When rhombohedral Hf₂Zr₂CN₂ (R3m, rhombohedral) (+1.5% biaxial strain in the (0001) plane) is calculated with DFT-PBEsol, the theoretical band gap is 0.00 eV. We ran DFT-HSE06 on cubic perovskite LaAlO₃ (+1.5% uniaxial strain along [110]) and found that its theoretical band gap is 4.64 eV. In experiments on unstrained LaAlO3 (perovskite, R-3c), the band gap is 5.6 eV. We ran DFT-HSE06 on CuPt-ordered Ga₂PAs and found that its theoretical band gap is 1.88 eV. As measured, Ga2PAs (alloy, F-43m) has a band gap of 2.0 eV (300 K). We ran DFT-PBE on Pt2Cu (I4/mcm) and found that its theoretical band gap is 0.00 eV. We ran DFT-PBEsol on orthorhombic AlPSe₄ (I222, orthorhombic) (on the lattice of AlPS4) and found that its theoretical band gap is 0.82 eV. We ran DFT (LDA) on orthorhombic MgZn₃O₄ (Amm2, orthorhombic) and found that its theoretical band gap is 1.18 eV. Experiment gives Mg0.25Zn0.75O (alloy, wurtzite, P63mc) a band gap of 3.8 eV (film, 300 K, optical absorption). We ran DFT-PBEsol on trigonal YbMg₂Sb₂ (P-3m1, trigonal) (+0.75% biaxial strain in the (0001) plane) (remark: doubtful; 4f levels left out) and found that its theoretical band gap is 0.46 eV. We ran DFT-PBE on orthorhombic MgHfFe₂Pt₂ (Imm2, orthorhombic) (+2% biaxial strain in the (001) plane) and found that its theoretical band gap is 0.00 eV. We ran MS2 on rhombohedral WV₆N₇ (R-3, rhombohedral) and found that its theoretical band gap is 0.00 eV. When rhombohedral CdZn₄S₄Se (R3m, rhombohedral) (-0.75% biaxial strain in the (0001) plane) is calculated with DFT-PBE, the theoretical band gap is 1.43 eV. We ran TPSS on HfZrW2Mo2 (Imm2) and found that its theoretical band gap is 0.00 eV. When tetragonal Zn₅SeTe₄ (I-4, tetragonal) is calculated with HSE06@PBE, the theoretical band gap is 2.16 eV. When ZnAl (Pm-3m) is calculated with DFT-PBE, the theoretical band gap is 0.00 eV. We ran DFT-PBEsol on Bi3Se4Br (C2/m) (+1.6% uniaxial strain along [010], other dimensions held) and found that its theoretical band gap is 0.88 eV. When vacancy-ordered double perovskite K₂TiCl₆ (+1.6% uniaxial strain along [110]) is calculated with B3LYP, the theoretical band gap is 3.74 eV. When WCrN2 (P3m1) is calculated with HSEsol, the theoretical band gap is 0.00 eV. We ran PBE+D3 on tetragonal AgCuAu₂ (P4/mmm, tetragonal) (on the lattice of AgCuZn2) and found that its theoretical band gap is 0.00 eV. We ran PBE+D3(BJ) on 3R-GaSe (+3% biaxial strain in the (0001) plane, other dimensions held) and found that its theoretical band gap is 0.25 eV. When unstrained GaSe (R3m) is measured, the band gap is 2.01 eV (295 K, photoluminescence peak). We ran PBEsol+D3(BJ) on orthorhombic Ga₃Al₃P₄As₂ (Pmm2, orthorhombic) (+1% uniaxial strain along [010]) and found that its theoretical band gap is 1.27 eV. We ran DFT-r2SCAN on rhombohedral Li₂TaSbO₆ (R3, rhombohedral) and found that its theoretical band gap is 3.91 eV. We ran rev-vdW-DF2 on tetragonal ZrTi₃O₈ (P-4m2, tetragonal) and found that its theoretical band gap is 1.98 eV. We ran DFT-PBEsol on CsMgF3 (Pm-3m) (-1.5% uniaxial strain along [111]) and found that its theoretical band gap is 6.86 eV. We ran HSE06@PBE on an atomically thin sheet of Bi₂Te₃ and found that its theoretical band gap is 1.37 eV. We ran PBEsol0 on tetragonal Sr₆CN₂Se (P4/mmm, tetragonal) and found that its theoretical band gap is 1.12 eV. We ran HSE06@PBE on mixed-valence perovskite CsAuCl₃ and found that its theoretical band gap is 1.36 eV. When cubic NaBaIn₃P₄ (P-43m, cubic) is calculated with HSEsol (remark: doubtful: the step to a band edge, which was taken from another method's bands, may not hold here), the theoretical band gap is 0.42 eV. When orthorhombic YSc₃InN₅ (Cmmm, orthorhombic) is calculated with DFT-PBEsol, the theoretical band gap is 0.28 eV. We ran GW (G0W0@PBE) on HfSnO4 (P-4m2) (on the lattice of HfTiO4) and found that its theoretical band gap is 3.42 eV. When rhombohedral C (R-3, rhombohedral) is calculated with PBE0, the theoretical band gap is 5.49 eV. In experiments on C (diamond, Fd-3m), the band gap is 5.5 eV (300 K). We ran rVV10 on orthorhombic MnGe₃S₂Se₂ (Imm2, orthorhombic) and found that its theoretical band gap is 0.00 eV. When monoclinic ZnV₂O₆ (C2, monoclinic) is calculated with PBE0 (remark: doubtful: this method may have relaxed the cell to another structure than the given one), the theoretical band gap is 4.79 eV. Experimentally, ZnV2O6 (C2/m) has a band gap of 2.09 eV (powder, diffuse reflectance). We ran DFT-PBEsol on orthorhombic AgMnO₂ (Cmcm, orthorhombic) and found that its theoretical band gap is 0.00 eV. When AgMnO2 (C2/m) is measured, the band gap is 1.43 eV (powder, indirect optical transition).